- beta-Mn2V2O7 [C2/m], (001)-plane biaxial strain: -2.4%: PBEsol (remark: doubtful: it relaxed to a cell whose proportions differ from the given one's by over 8%) average volume per atom 11.7 Å³ per atom [observed: unstrained Mn2V2O7 (C2/m): volume 12.85 Å³/atom (diffraction)]
- Pt4AgPdPb2 [I4/mmm]: PBEsol average volume per atom 17.0 Å³ per atom
- MoSn3S2Se6 [P3m1]: r²SCAN+rVV10 average volume per atom 24.1 Å³ per atom
- SiH2Br2 [C2/c]: r²SCAN+D3(BJ)-ATM average volume per atom 22.5 Å³ per atom
- HfZrTaO6 [Cmmm]: SevenNet-0 (machine-learned potential) average volume per atom 10.9 Å³ per atom
- CdHg3Se4 [R3m]: vdW-DF2 average volume per atom 33.7 Å³ per atom
- AgTeS2 [Pmn2_1], pressure: 1 GPa: r2SCAN average volume per atom 24.1 Å³ per atom
- Ni7PtSn8 [P-3m1], uniaxial strain ε = -1.5% along [1-100]: HISS average volume per atom 17.0 Å³ per atom